ordered Sn0.5Si0.5O2 in #7, +1% isotropic strain within the (001) plane by MACE-MPA-0 (machine-learned potential) -> volume 16.6 Å³/atom
dhcp aluminum in #194, under 1.5 GPa pressure by optB88-vdW -> volume 16.4 Å³/atom; vs experimental value: Al (Fm-3m) at ambient pressure: volume = 16.41 Å³/atom (diffraction)
GeO6Si2 in #5 by DFT (LDA) -> volume 11.8 Å³/atom
TiW2 intermetallic in #69 by DFT-PBE -> volume 16.2 Å³/atom
zinc-blende AlAs in F-43m by GFN1-xTB (tight binding) -> volume 21.7 Å³/atom; vs experimental value: volume = 22.67 Å³/atom (diffraction)
Br2Cl2GaTl in #12 by DFT (LDA) -> volume 25.3 Å³/atom
GaScO3 in R-3c by MACE-MPA-0 (machine-learned potential) -> volume 12.0 Å³/atom
manganese distannide in #140 by DFT-PBEsol -> volume 18.8 Å³/atom; vs experimental value: volume = 20.13 Å³/atom (diffraction)
strontium hafnium tin oxide Sr2HfSnO6 in #123, under 4 GPa pressure by DFT-PBEsol -> volume 13.3 Å³/atom
PdNi6In5 intermetallic in #44, -1% isotropic strain within the (001) plane by SevenNet-l3i5 (machine-learned potential) -> volume 16.9 Å³/atom
PbSnSTe in P4/mmm, at 1 GPa by optB88-vdW -> volume 30.8 Å³/atom
ordered InAs0.5Sb0.5 in #115 by DFT-PBE -> volume 33.0 Å³/atom